First-principles data

Compound; Space group; System; Functional; Remark; Result; expt.
Zr5Al; P-62m; -; DFT (r2SCAN); -; density of states within about 0.4 eV of the Fermi level 0.863 states/eV per atom; -
Tl₂TcCl₆; #225; neutral Tl_Tc defect, supercell size: 36 atoms, reference: pure elements; DFT (r2SCAN); -; formation energy 0.38 eV; -
Pd₅AgP; #123; Hg_Ag defect, 1 of 4 replaced; hybrid DFT (HSE06); -; substitution energy -0.79 eV; -
Ca₂Pd₆As₃; #157; neutral Ca_Pd defect (10-fold site), simulation box of 33 atoms; hybrid DFT (HSE06); -; density of states within about 0.4 eV of the Fermi level 0.281 states/eV per atom; -
Bi₂O₂Se (bismuth oxyselenide); #15; (001) surface, thickness t = 8.6 Å; DFT-PBEsol; -; surface energy 0.51 J/m2; -
Lu₄SiCCl₄; #10; -; PBEsol+D3; -; energy of mixing from Lu2CCl2 and Lu2SiCl2 in the R-3m structure 48.54 meV/atom; -
Y₃Cu₄Si₂(001) surface; #12; thickness t = 15.3 Å; DFT (r2SCAN); -; "mean distance to the nearest neighbour 2.549 Å; distance between the film's outermost nuclei 12.83 Å; shortest distance between two atoms 2.314 Å"; -
RbKAuSb; #40; neutral V_K defect, simulation box of 32 atoms; DFT (r2SCAN); -; "net spin moment of the cell 0.995 μB; largest spin moment on one atom 0.082 μB"; -
Ti₄AlSb; #12; -; DFT (r2SCAN); -; "lattice constant a 9.530 Å; lattice constant b 3.710 Å; lattice constant c 6.207 Å; density 5.437 g/cm³; mean distance to the nearest neighbour 2.821 Å; β of the conventional cell 108.8 °"; -
Ir₄Co₅; -; (110)-cut slab, thickness ≈ 11 Å, indexed as {100} in the underlying cubic cell, Rh substituted for the outermost Co; PBEsol+DMFT; -; calculated band gap 0.00 eV; -
SnGeS₃; #14; 2D sheet, layer count 2; HSE06@PBE; -; calculated band gap 2.38 eV; bulk SnGeS3 (P21/c): band gap = 2.23 eV
Ag3Zn3Al2; C2/m; -; hybrid DFT (HSE06); doubtful: it includes the strain energy of another functional's geometry; formation energy 0.00 eV/atom; -
scheelite lutetium vanadate; -; Ta_Lu defect, 1 of 4 replaced; PBEsol+SOC; -; "net spin moment of the cell 1.989 μB; largest spin moment on one atom 0.795 μB; largest orbital moment on one atom, in size 0.014 μB"; -
Sc₃Se; #62; neutral V_Se defect, 32-atom host supercell, Se-rich regime; DFT (r2SCAN); -; formation energy 4.55 eV; -
chalcopyrite AGS; #122; P_Ag defect, 1 of 10 replaced; SevenNet-l3i5 (machine-learned potential); -; substitution energy 2.10 eV; -
Pd₂In₃; #164; Mn_Pd defect, 1 of 12 replaced; optB88-vdW; -; "net spin moment of the cell 3.416 μB; largest spin moment on one atom 3.378 μB"; -
RhPtPdSn; #47; -; DFT (LDA); -; density of states within about 0.4 eV of the Fermi level 0.790 states/eV per atom; -
kesterite-type Cu₂ZnGeTe₄; -; Mn_Ge defect, 1 of 4 replaced; DFT (r2SCAN); doubtful: the moment doesn't fit the electron count, so bands are partly filled on this k-mesh; "net spin moment of the cell 3.62 μB; largest spin moment on one atom 4.265 μB"; -
Ti₂CO; #141; Si_C defect, 1 of 8 replaced; DFT (r2SCAN); -; density of states within about 0.4 eV of the Fermi level 0.390 states/eV per atom; -
IrIn8O8; I4/mmm; neutral Ir-on-In antisite (site 1 of 2), 34-atom cell, from the pure elements; r²SCAN+D3(BJ)-ATM; doubtful: it includes the strain energy of another functional's geometry; formation energy 4.57 eV; -
FeNb2S6; C2/m; -; r²SCAN+rVV10; -; "density of states within about 0.2 eV of the Fermi level 0.188 states/eV per atom; spin polarisation near the Fermi level -17.17 %; largest spin moment on one atom 2.521 μB"; -
Sc2GaAlAs4; Amm2; -; DFT-PBEsol; -; volume 25.3 Å³/atom; -
Ir16NiPt; C2/m; -; MACE-MPA-0 (machine-learned potential); -; bulk modulus 403 GPa; -
PdZn₅; #189; -; PET-OMAD-S (machine-learned potential); -; lowest optical phonon at the zone centre (negative if imaginary) 87.44 cm⁻¹; -
MgZn₂S₂Se; #44; -; PET-OMat-S (machine-learned potential); -; bulk modulus 59 GPa; -
PbTe₃; #129; Bi_Pb defect, 1 of 8 replaced; hybrid DFT (HSE06); -; substitution energy 0.10 eV; -
Mo₂AsS₂(010) surface; #11; thickness t = 9.5 Å; MS-PBEl; -; work function 4.34 eV; -
VMn₂Ga(110) surface; #225; thickness t = 4.1 Å; LDA+SOC; doubtful; net magnetic moment 1.02 μB/atom; -
Ba₂HgAsBi(110) surface; #36; thickness t = 9.2 Å; DFT-PBEsol; -; surface energy 0.62 J/m2; -
Ga₃AlAs₄; #4; Ge_Ga defect (site 3 of 3), 1 of 12 replaced; DFT (r2SCAN); -; calculated gap between filled and empty levels 0.000 eV; -
Ca₄Ag₂Ga(0001) surface; #166; thickness t = 8.3 Å; hybrid DFT (HSE06); -; calculated band gap 0.00 eV; -
MnZnGa₄O₈; #216; -; hybrid DFT (HSE06); -; "density 5.890 g/cm³; mean distance to the nearest neighbour 1.995 Å; lattice constant a 8.409 Å; mean distance from Zn to its 4 nearest neighbours 1.997 Å; mean distance from Mn to its 4 nearest neighbours 2.024 Å"; -